Simulation summary

Calculations on Na2BeS2 [Ibam] with LDA yield a calculated band gap of 3.26 eV.
Calculations on triclinic Cl6 Pt1 S2 [P1̄, #2] with HSE06+D3(BJ) yield a calculated band gap of 3.15 eV.
With PBEsol, we obtain for cubic Au3 Rh1 [Pm3̄m, #221] (remark: doubtful) a density of states within about 0.2 eV of the Fermi level of 0.899 states/eV per atom.
With PBEsol, we obtain for BaAl2O4 [Ama2] (+2% biaxial strain in the (001) plane, other dimensions held) an energy relative to the unstrained cell of 7.986 meV/atom and a mean in-plane stress, positive in tension of 4.140 GPa.
With r2SCAN+D3(BJ), we obtain for triclinic F6 Tl1 Zn1 [P1̄, #2] (on the lattice of HgTlF6) a lowest optical phonon at the zone centre (negative if imaginary) of 75.04 cm⁻¹.
With PBEsol, we obtain for orthorhombic Al1 In1 Y2 [Amm2, #38] (on the lattice of Y2InSn) a phonon-limited resistivity at 300 K of 49.2 μΩ cm.
Calculations on hexagonal Cd1 Cu6 In1 [P6̄m2, #187] with PBEsol yield a phonon-limited resistivity at 300 K of 5.2 μΩ cm.
With r2SCAN+D3(BJ), we obtain for rhombohedral BiAlO₃ [R3c, #161] (+6.75% shear strain between [1-100] and [11-20]) a calculated band gap of 3.14 eV.
Calculations on tetragonal Sb1 Ti1 Zn2 [I4̄m2, #119] (on the lattice of ZrZn2Sb) with M06-SX yield a calculated band gap of 0.00 eV.
With PBEsol, we obtain for MgCdO2 [I-42d] a lowest optical phonon at the zone centre (negative if imaginary) of 96.48 cm⁻¹.
With r2SCAN, we obtain for FrRb3I4 [Cmmm] (on the lattice of FrK3I4) a calculated smallest direct gap of 4.470 eV.
With MEAM (force field), we obtain for dhcp palladium [P6₃/mmc, #194] (-0.8% uniaxial strain along [11-20]) (remark: without LO-TO splitting) a highest zone-center phonon frequency of 194 cm-1.
Calculations on cubic Mg1 O1 Y3 [Pm3̄m, #221] with MACE-MPA-0 (machine-learned potential) yield a longitudinal speed of sound in a polycrystal of 5.356 km/s, a transverse speed of sound in a polycrystal of 3.056 km/s and an elastic Debye temperature of 356.9 K.
Calculations on PdNiSn2 [P4/mmm] with vdW-DF-cx yield a density of states within about 0.2 eV of the Fermi level of 0.517 states/eV per atom and a mean Fermi velocity of 6.281 10⁵ m/s.
Calculations on tetragonal Al2 Cu2 Hf2 Ni1 Rh1 [P4̄m2, #115] with r2SCAN yield a resistivity from phonons at 300 K (in the basal plane) of 54.74 μΩ cm, a resistivity from phonons at 300 K (along c) of 48.35 μΩ cm, an electron-phonon coupling constant λ of 0.687 and an electrons' mean free path at 300 K of 2.990 nm.
Calculations on tetragonal Al3 Fe4 [I4/mmm, #139] with HSE06 yield a volume of 13.3 Å³/atom.
With HSE06, we obtain for tetragonal P2 Rh1 Ru1 Sr1 [I4̄m2, #119] a lowest optical phonon at the zone centre (negative if imaginary) of 90.45 cm⁻¹.
With OFR2, we obtain for cubic Lu4 N1 O3 [Pm3̄m, #221] a volume of 12.7 Å³/atom.
With HSE06, we obtain for orthorhombic Nb1 O4 Sb1 [Cmc2₁, #36] (-0.8% biaxial strain in the (001) plane) (remark: without LO-TO splitting) a highest zone-center phonon frequency of 918 cm-1.
Calculations on hexagonal C1 N5 Nb6 [P6̄m2, #187] with r2SCAN yield a volume of 11.0 Å³/atom.
Calculations on GaAl3SbAs3 [R3m] with vdW-DF-cx yield a hole mass (harmonic mean over directions) of 0.178 m_e.
With vdW-DF-cx, we obtain for trigonal Al1 In2 N3 [P3m1, #156] (at 5 GPa) a calculated band gap of 0.44 eV.
Calculations on hexagonal lanthanum scandium oxide (LaScO₃) [P6̄m2, #187] with PBEsol yield a long-wavelength refractive index (mean over directions) of 2.002. In experiments on LaScO3 (Pnma), the refractive index is 2.15 (film, ellipsometry at 400 nm).
With PBEsol, we obtain for tetragonal CNTS (Cu₂NiSnS₄) [I4̄, #82] a density of states within about 0.2 eV of the Fermi level of 0.698 states/eV per atom, a spin polarisation near the Fermi level of -14.37 % and a largest spin moment on one atom of 0.378 μB.
Calculations on Sr2BN2H [R-3m] with PBEsol yield a formation energy of -0.97 eV/atom.
Calculations on rhombohedral Pb1 Si2 Sn1 [R3m, #160] with LDA (remark: doubtful: the cell and its end members may not have kept one structure) yield an energy of mixing from SnSi3 and SnPb3 in the R3m structure of 142.6 meV/atom.
With vdW-DF2, we obtain for La2RhAuC [P4/mmm] a formation energy of -0.75 eV/atom.
Calculations on tetragonal Fe1 Ni1 Zn2 [P4/mmm, #123] with BLYP yield a net magnetic moment of 0.56 μB/atom.
With PET-OMAD-S (machine-learned potential), we obtain for orthorhombic Cu4 Ga1 Sc1 [Cmmm, #65] (remark: without LO-TO splitting) a highest zone-center phonon frequency of 321 cm-1.
With r2SCAN, we obtain for orthorhombic F5 Hg1 In1 [Cmcm, #63] a calculated band gap of 2.49 eV.
Calculations on CuAl [P4/mmm] with HSE06 (remark: doubtful: this method may have relaxed the cell to another structure than the given one) yield a density of states within about 0.2 eV of the Fermi level of 0.204 states/eV per atom and a mean Fermi velocity of 12.33 10⁵ m/s.
With PET-OMat-S (machine-learned potential), we obtain for TaNi [P4/nmm] a lowest optical phonon at the zone centre (negative if imaginary) of 135.4 cm⁻¹.